Calculated properties

TiSn2Pt2Se10 (C2/m), at 3 GPa
functional: r2SCAN+D3(BJ)
volume per atom: 22.0 Å3/atom

TaPtTe5 (Cmcm), +3% biaxial strain in the (010) plane
functional: rev-vdW-DF2
volume per atom: 29.1 Å3/atom

BaNiCu2 (R3m)
functional: PET-OMat-S (machine-learned potential)
volume per atom: 21.0 Å3/atom

WTa2S4Se2 (P-6m2)
functional: r2SCAN+D3(BJ)
volume per atom: 20.3 Å3/atom

zircon-type YbAsO4, -1.5% uniaxial strain along [001]
functional: HSE06
volume per atom: 12.5 Å3/atom
measured: unstrained YbAsO4 (I41/amd): volume = 12.64 Å³/atom (293 K, diffraction)

Hf3S5Te (P31m)
functional: r2SCAN+D3(BJ)
volume per atom: 24.2 Å3/atom

Cd2Pb2SeTe3 (Fmm2)
functional: HSE06
volume per atom: 39.5 Å3/atom

CaRu2S5O (Cm), -1% uniaxial strain along [100]
functional: r2SCAN
volume per atom: 16.6 Å3/atom

Ba2ScBiSn2O9 (Cmmm)
functional: MACE-MPA-0 (machine-learned potential)
volume per atom: 14.2 Å3/atom

LiMgPdSn (P-42m)
functional: r2SCAN
volume per atom: 17.0 Å3/atom
measured: LiMgPdSn (F-43m): volume = 16.54 Å³/atom (diffraction)

Co4NiVS8 (R3m)
functional: r2SCAN
volume per atom: 15.0 Å3/atom

AgAuNiSb (P3m1)
functional: PBEsol
volume per atom: 17.5 Å3/atom

Cd2Mg6S5Te3 (P3m1)
functional: HSE06
volume per atom: 27.0 Å3/atom

Pt4CoCuAl6 (I4/mmm), +0.5% biaxial strain in the (001) plane
functional: r2SCAN
volume per atom: 13.7 Å3/atom

CdGa4P4S (R3m), -0.75% biaxial strain in the (10-10) plane
functional: r2SCAN
volume per atom: 20.9 Å3/atom

Al6Se5S (P3m1), at 1.5 GPa
functional: HSE06+D3
volume per atom: 23.3 Å3/atom

Si3NbC2N2 (R3m)
functional: PET-OMat-S (machine-learned potential)
volume per atom: 9.3 Å3/atom

As2SbTe3 (P-3m1)
functional: rev-vdW-DF2
volume per atom: 28.5 Å3/atom

tetragonal CaTiO3 perovskite, +1.6% uniaxial strain along [100]
functional: HSE06
volume per atom: 11.2 Å3/atom
measured: unstrained CaTiO3 (I4/mcm): volume = 11.76 Å³/atom (298 K, diffraction)

AlS (Pnnm)
functional: PBEsol
volume per atom: 22.6 Å3/atom

InSbTe2 (C2/m), at 4 GPa
functional: PBEsol
volume per atom: 28.2 Å3/atom

Na2GaI3 (C2/m), Immm order
functional: PBEsol
volume per atom: 33.1 Å3/atom

CdHg2S2Se (R3m), -2.25% biaxial strain in the (0001) plane
functional: PET-OMAD-S (machine-learned potential)
volume per atom: 25.6 Å3/atom

Hf3TiTa4Si4 (Amm2)
functional: r2SCAN
volume per atom: 17.4 Å3/atom